DFT results

## Ga4AlBAs6 (P3m1), -2% biaxial strain in the (11-20) plane
HSE06 results
mean atomic volume: 20.7 A^3/atom

## Sr2Ir (I4/mcm, tetragonal)
r2SCAN+D3(BJ)-ATM results
electronic density of states near the Fermi level (within about 0.2 eV): 0.488 states/eV per atom
relative energy E_rel (reference: Fm-3m structure): 2.88 meV atom⁻¹

## Ti3Pd2PtIn3 (P-62m, hexagonal)
PBEsol results
mean atomic volume: 17.2 A^3/atom

## Hg5Mg2Se7 (R-3m)
r²SCAN results
formation enthalpy: -0.46 eV/atom

## CsIrF6 (R-3m, rhombohedral), -0.75% uniaxial strain along [0001]
PBEsol results
magnetization M: 0.25 μB/atom

## KBaHgSb (P-43m, cubic)
PET-OMat-S+D3(BJ) (machine-learned potential) results
bulk modulus B: 21 GPa

## C7H3ClN2O2 (P-1, triclinic), at 6 GPa
HSE06+D3(BJ) results
mean atomic volume: 9.7 A^3/atom
measured: C7H3ClN2O2 (P-1) at ambient pressure: volume = 12.91 Å³/atom (294 K, diffraction)

## MgPbSnTe3 (P3m1, trigonal), +3% uniaxial strain along [0001], other dimensions held
r²SCAN results
strain energy: 5.693 meV atom⁻¹
σ (uniaxial, tension positive): 1.813 GPa